At the DFT-PBEsol level, Sb2RuFeO6 (space group Cm) (-4.5% uniaxial strain along [100], other dimensions held) (remark: doubtful) shows an energy relative to the unstrained structure of 12.71 meV atom⁻¹ and a σ_uniaxial (tensile > 0) of -6.552 GPa.

At the MACE-MPA-0 (machine-learned potential) level, ThSnTe3 (space group P2_1/m) shows a lowest zone-center optical phonon frequency (negative if imaginary) of 36.62 cm-1.

At the PET-OMat-S (machine-learned potential) level, La2NiFeSi4 (space group Amm2) shows a formation enthalpy of -0.69 eV atom⁻¹.

According to DFT (r2SCAN), SrAgAs (space group P6_3/mmc) has a volume of 24.9 Å^3/atom. In experiments on it, the volume is 24.55 Å³/atom (diffraction).

At the hybrid DFT (HSE06) level, BaCaNH (space group P63mc) shows a CBM effective mass of 2.45 m_e.

According to SCAN, cubic perovskite BaNbO3 (space group Pm-3m) (P = 12 GPa) has a calculated energy band gap of 0.00 eV.

At the PET-OMat-S (machine-learned potential) level, SnNi5 (space group P-62m) shows a volume of 12.2 Å^3/atom.

According to hybrid DFT (HSE06), NaGaTe2 (space group P-4m2) (+1% biaxial strain in the (001) plane) has a calculated smallest direct gap of 1.171 eV, a median optical transition energy of 5.310 eV, an energy relative to the unstrained structure of 0.955 meV atom⁻¹ and an avg. in-plane stress (+ = tension) of 0.506 GPa.